{"compound": "layered hexagonal MgMoN2", "system": "sheared by +6.75% between the [0001] and [11-20] axes", "method": "r²SCAN", "static dielectric constant": 16.2}
{"compound": "GaAs", "space_group": "P6_3/mmc", "method": "N12", "calculated bandgap energy [eV]": 0.00, "experimental value": "GaAs (phase not stated): band gap 1.43 eV (near room temperature)"}
{"compound": "ordered In0.8Al0.2Sb", "space_group": "R3m", "method": "r²SCAN", "electron band mass [m0]": 0.02}
{"compound": "MgGa2Te4", "space_group": "I-4", "method": "PBEsol", "compression modulus [GPa]": 29}
{"compound": "YPd6Zn", "space_group": "P4/mmm", "method": "r²SCAN", "electronic density of states near the Fermi level (within about 0.2 eV) [states/eV per atom]": 0.867}
{"compound": "Ba4In3Ga3Si2", "space_group": "Imm2", "method": "vdW-DF2", "ΔEf [eV per atom]": -0.41}
{"compound": "RbAsCl3F", "space_group": "P1", "method": "SevenNet-l3i5 (machine-learned potential)", "remark": "doubtful: it relaxed to a cell whose proportions differ from the given one's by over 8%; without LO-TO splitting", "highest optical phonon frequency at Γ [cm^-1]": 545}
{"compound": "C3Si", "space_group": "Pmma", "method": "SevenNet-l3i5 (machine-learned potential)", "remark": "doubtful: it relaxed to a cell whose proportions differ from the given one's by over 8%; without LO-TO splitting", "highest optical phonon frequency at Γ [cm^-1]": 1123}
{"compound": "GeSi3", "space_group": "P-4m2", "system": "+4.5% shear strain between [100] and [001]", "method": "OFR2", "energy difference ΔE with respect to the unstrained lattice [meV per atom]": 9.790, "shear stress component [GPa]": 3.415}
{"compound": "Ru5Ge2Si3", "space_group": "P4/mmm", "method": "HSE06", "electronic density of states near the Fermi level (within about 0.2 eV) [states/eV per atom]": 0.094}
{"compound": "W2NiAl3", "space_group": "R-3m", "system": "under uniaxial strain of -3% in the [0001] direction", "method": "r²SCAN", "electronic density of states near the Fermi level (within about 0.2 eV) [states/eV per atom]": 0.373, "energy difference ΔE with respect to the unstrained lattice [meV per atom]": 17.62, "uniaxial stress (tension positive) [GPa]": -14.03}
{"compound": "MgO", "space_group": "Fm-3m", "system": "under uniaxial strain of -0.8% in the [110] direction", "method": "PBEsol", "lowest zone-center optical phonon frequency (negative if imaginary) [cm^-1]": 378.8}
{"compound": "BaRu2O6", "space_group": "P-31m", "system": "on the lattice of CaRu2O6", "method": "r²SCAN", "electronic density of states near the Fermi level (within about 0.2 eV) [states/eV per atom]": 0.538}
{"compound": "Ga5P3Se3", "space_group": "Pmm2", "method": "PBEsol", "hole effective mass (harmonic mean over directions) [m0]": 0.457, "isotropic shear modulus μ (Hill approximation) [GPa]": 33.35, "Young's modulus E in the Hill approximation [GPa]": 83.61, "Poisson's ratio (Voigt–Reuss–Hill average)": 0.253, "aggregate compressional wave velocity VP [km s⁻¹]": 4.659, "transverse sound velocity vt of the polycrystalline aggregate [km s⁻¹]": 2.677}
{"compound": "MgPd2Al", "space_group": "Fm-3m", "method": "HSE06", "electronic density of states near the Fermi level (within about 0.2 eV) [states/eV per atom]": 0.307, "⟨vF⟩ [10⁵ m/s]": 11.21}
{"compound": "rock-salt TiC", "space_group": "Fm-3m", "system": "+2% uniaxial strain along [111]", "method": "HSE06", "average volume per atom [Å3/atom]": 10.1, "experimental value": "unstrained TiC (Fm-3m): volume 10.13 Å³/atom (diffraction)"}
{"compound": "AgInSe2O8", "space_group": "C2/m", "method": "r²SCAN", "hole effective mass (harmonic mean over directions) [m0]": 3.997}
{"compound": "dolomite-type BaB2SnO6", "system": "-1.5% (0001) biaxial strain, out-of-plane dimension fixed", "method": "PBEsol+D3(BJ)", "calculated bandgap energy [eV]": 4.03}
{"compound": "Nb3Si5As", "space_group": "C2", "method": "PBEsol", "lowest zone-center optical phonon frequency (negative if imaginary) [cm^-1]": 141.3}
{"compound": "TiAs", "space_group": "P6_3/mmc", "method": "r²SCAN", "electronic density of states near the Fermi level (within about 0.2 eV) [states/eV per atom]": 0.460}
{"compound": "ordered Ba0.5Ca0.5Te", "space_group": "P4/mmm", "method": "r²SCAN-L", "average volume per atom [Å3/atom]": 38.3}
{"compound": "ordered MgS0.8Te0.2", "space_group": "I-4m2", "system": "(001) in-plane biaxial strain of +1%", "method": "SG4", "static dielectric constant": 7.3}
{"compound": "H3S2", "space_group": "P1", "system": "under 1.5 GPa", "method": "PBEsol+D3", "average volume per atom [Å3/atom]": 11.7}
{"compound": "InAl2Sn", "space_group": "Fm-3m", "method": "r²SCAN", "remark": "doubtful", "electronic density of states near the Fermi level (within about 0.2 eV) [states/eV per atom]": 0.419, "⟨vF⟩ [10⁵ m/s]": 13.16}